First-principles data

Q: What does rigid-ion Morse (force field) give for NiZn2O3 (P-3m1) (remark: without LO-TO splitting)?
A: The maximum zone-center phonon frequency (no LO-TO splitting) is 702 cm⁻¹.

Q: What does MACE-MPA-0 (machine-learned potential) give for PbCsBr3 (R-3c)?
A: The heat of formation is -1.5 eV atom⁻¹.

Task: estimate the TM result for MnCo2Ge (Fm-3m) (+2% biaxial strain in the (111) plane).
Answer: DOS within ~0.2 eV of EF 0.338 states/eV per atom, avg. Fermi velocity vF 4.831 10⁵ m/s, spin polarization around the Fermi energy 96.89 % and maximum local spin moment 3.051 μB
Experiment gives unstrained MnCo2Ge (Fm-3m) an ordered moment of 3.25 μB (for Mn, XMCD).

Task: estimate the r²SCAN+D4 result for C12H14N4O6Zn (P-1) (under an applied pressure of 2 GPa).
Answer: calculated VBM–CBM gap 2.6 eV

Q: What does revTPSS give for TaGe (P213) (remark: doubtful: it includes the strain energy of another functional's geometry)?
A: The heat of formation is -0.4 eV atom⁻¹.

Task: estimate the HSE06 result for orthorhombic ZnSiN2 (Pna21) (shear strain of +1.5% between the [001] and [100] directions).
Answer: calculated VBM–CBM gap 4.8 eV

Q: What does PET-OMat-S (machine-learned potential) give for Ni4Fe3Co (P4/mmm)?
A: The lowest Γ-point phonon frequency excluding acoustic modes (imaginary reported as negative) is 82.54 cm⁻¹.

Q: What does WC give for Fe2WCSn (P4/mmm) (remark: doubtful: it includes the strain energy of another functional's geometry)?
A: The heat of formation is 0.1 eV atom⁻¹.

Q: What does r2SCAN give for Ni8Mg (I4/mmm)?
A: The net magnetization is 0.5 μB per atom.

Task: estimate the PBEsol result for MoPt2 (Immm) (-1% biaxial strain in the (010) plane).
Answer: average volume per atom 15 Å³/atom
Experimentally, unstrained MoPt2 (Immm) has a volume of 14.77 Å³/atom (diffraction).

Q: What does HISS give for LuB12 (Fm-3m) (on the lattice of NpB12)?
A: The calculated VBM–CBM gap is 0.0 eV.
Experimentally, unstrained LuB12 (Fm-3m) has a band gap of 0 eV (a metal, no gap).

Task: estimate the r2SCAN result for ZnCu2Hf (P4/mmm) (with the lattice vectors of TiCu2Zn).
Answer: DOS within ~0.2 eV of EF 0.551 states/eV per atom and avg. Fermi velocity vF 6.254 10⁵ m/s